With PBE0, we obtain for Li4ZrCO6 (No. 5) (at the lattice parameters of Li4TiCO6) a calculated direct gap E_g,dir of 6.921 eV.

With SCAN, we obtain for Sr2GaTaO6 (I4/m) (-3% uniaxial strain along [001], other dimensions held) a calculated E_gap of 4.66 eV.

With PET-OMat-S (machine-learned potential), we obtain for AlBiFe2O6 (No. 146) ([0001] axis strained uniaxially by +3%) an E_strain of 5.119 meV/atom and a uniaxial stress (tension positive) of 4.655 GPa.

With HSEsol, we obtain for CuGaCr2Se6 (No. 146) a net magnetic moment μ of 0.45 Bohr magnetons per atom.

With PBE+U, we obtain for CsNa2CoF5 (P4/mbm) a V/N of 16.5 Å³ per atom.

Calculations on Sc2AlBN4 (Pm) with DFT (r2SCAN) yield a CBM effective mass of 0.57 mₑ.

Calculations on CaPd5 (No. 191) (+1.6% (0001) biaxial strain, out-of-plane dimension fixed) with DFT (PBEsol) yield an electronic DOS in a window of about ±0.2 eV centered on the Fermi energy of 0.880 states/eV per atom, an E_strain of 7.890 meV/atom and a half-trace of the in-plane stress tensor (compression negative) of 4.312 GPa.

With DFT (r2SCAN), we obtain for ZrTi5N6 (No. 12) ((001) biaxial strain, ε = +2%) an electronic DOS in a window of about ±0.4 eV centered on the Fermi energy of 0.428 states/eV per atom, an E_strain of 12.45 meV/atom and a half-trace of the in-plane stress tensor (compression negative) of 10.09 GPa.

With DFT-LDA, we obtain for SnSiSSe3 (P3m1) (remark: doubtful: it includes the strain energy of another functional's geometry) a heat of formation of -0.39 eV per atom.

Calculations on Sc2InN3 (P-3m1) (+1% uniaxial strain along [0001]) with DFT (PBE) yield a harmonic mean of the directional hole effective masses of 0.411 mₑ.

Calculations on Nb4AlTe8 (No. 216) ((111) biaxial strain, ε = +1.5%) with DFT (r2SCAN) yield an electronic DOS in a window of about ±0.4 eV centered on the Fermi energy of 0.476 states/eV per atom.

With PBEsol+D3(BJ), we obtain for LiC (No. 71) a harmonic mean of the directional hole effective masses of 1.596 mₑ.

With DFT (PBE), we obtain for Ni6TlAlN2 (No. 123) an electronic DOS in a window of about ±0.2 eV centered on the Fermi energy of 0.639 states/eV per atom.

With DFT (PBEsol), we obtain for CoSb2 (Pnnm) (-2% biaxial strain in the (010) plane) an electronic DOS in a window of about ±0.2 eV centered on the Fermi energy of 0.284 states/eV per atom, an E_strain of 13.43 meV/atom and a half-trace of the in-plane stress tensor (compression negative) of -5.638 GPa.

Calculations on RuCoAl2 (No. 123) with DFT (PBEsol) yield a heat of formation of -0.60 eV per atom.

With DFT (PBE), we obtain for CoNi3Sn4 (R3) an electronic DOS in a window of about ±0.2 eV centered on the Fermi energy of 0.608 states/eV per atom, a Hill-averaged shear modulus G_H of 6.45 GPa, a Hill-averaged Young's modulus of 18.94 GPa, an elastic modulus C11 of 113.2 GPa, an elastic modulus C12 of 100.2 GPa and an elastic modulus C13 of 96.82 GPa.

With hybrid DFT (HSE06), we obtain for cryolite-type Na3ScCl6 ((001) biaxial strain, ε = -2.4%) a calculated E_gap of 5.69 eV.

With DFT (PBE), we obtain for gamma-magnesium hydride ((001) biaxial strain, ε = -1%) a cell length a of 4.451 Å, a length of lattice vector b of 5.378 Å, a lattice parameter c of 4.945 Å, a crystal density of 1.477 g/cm³, a mean nearest-neighbour distance of 1.904 Å and a minimum distance from Mg to its nearest neighbors of 1.904 Å. When MgH2 (Pbcn) is measured, a = 4.521, b = 5.438, c = 4.934 Å (295 K, powder diffraction, on the paper's own axes). When unstrained MgH2 (P42/mnm) is measured, the density is 1.44 g/cm³.

With DFT (PBE), we obtain for CuAu-type copper indium diselenide a min. optical phonon freq. at Γ (imag. as negative) of 52.33 1/cm.

Calculations on LiTiSe2 (No. 164) (at the lattice parameters of LiTiS2) with DFT (PBEsol) yield an in-plane ρλ product of 11.60 10⁻¹⁶ Ω m² and a ρ_0λ along c of 24.27 10⁻¹⁶ Ω m².

Calculations on Hf4C3N (No. 221) with PET-OMat-S (machine-learned potential) yield a heat of formation of -1.27 eV per atom.

With GFN1-xTB (tight binding), we obtain for AuCu5I6 (No. 156) ((11-20) biaxial strain, ε = -2%) a V/N of 30.1 Å³ per atom.

Calculations on Bi3SbS3Te3 (No. 160) (+2% strain along [1-100], no Poisson relaxation) with PBE+D3(BJ) (remark: doubtful: the k-points may have missed a band edge, or a crossing of bands) yield a harmonic mean of the directional hole effective masses of 0.424 mₑ.

With DFT (PBEsol), we obtain for ThCr2Si2-type BaPd2As2 ((001) biaxial strain, ε = +1.2%) a V/N of 20.9 Å³ per atom.

Calculations on HfTi2TaSi4 (No. 47) with PET-OMAD-S (machine-learned potential) yield a min. optical phonon freq. at Γ (imag. as negative) of -48.20 1/cm.

Calculations on SnGeSe4 (No. 82) ((001) biaxial strain, ε = +0.75%) with PET-OMat-S+D3(BJ) (machine-learned potential) (remark: doubtful: it relaxed to a cell whose proportions differ from the given one's by over 8%) yield an E_strain of 0.158 meV/atom and a half-trace of the in-plane stress tensor (compression negative) of 0.117 GPa.

With PBE+D3(BJ), we obtain for GeSb2Se2Te2 (R-3m) (at 4 GPa) an electronic DOS in a window of about ±0.2 eV centered on the Fermi energy of 0.438 states/eV per atom.

Calculations on MoN (molybdenum mononitride) (No. 194) ([0001] axis strained uniaxially by +2.4%) with LAK (remark: doubtful: the average over energy may be far from the value at the Fermi level itself, and can even change the other way) yield an electronic DOS in a window of about ±0.2 eV centered on the Fermi energy of 0.357 states/eV per atom.

With DFT (PBEsol), we obtain for Li2FeO3 (No. 12) ((001) biaxial strain, ε = +2%) a distance from lithium to the furthest atom in its first coordination sphere of 2.178 Å and a lattice strain perpendicular to the (001) planes of -0.966 %.

With DFT (PBEsol), we obtain for Mg2ZrTiO6 (No. 107) a min. optical phonon freq. at Γ (imag. as negative) of -159.5 1/cm.

Calculations on Cu2BrI (No. 26) with SevenNet-l3i5 (machine-learned potential) yield a Hill-averaged shear modulus G_H of 10.78 GPa and a Hill-averaged Young's modulus of 29.58 GPa.

With DFT (PBEsol), we obtain for bcc indium a crystal density of 7.401 g/cm³, a mean nearest-neighbour distance of 3.223 Å, a cell length a of 3.721 Å and an average nearest-neighbor distance at the 8-coordinate In site of 3.223 Å. When In (face-centred tetragonal, I4/mmm) is measured, the density is 7.31 g/cm³ (293 K).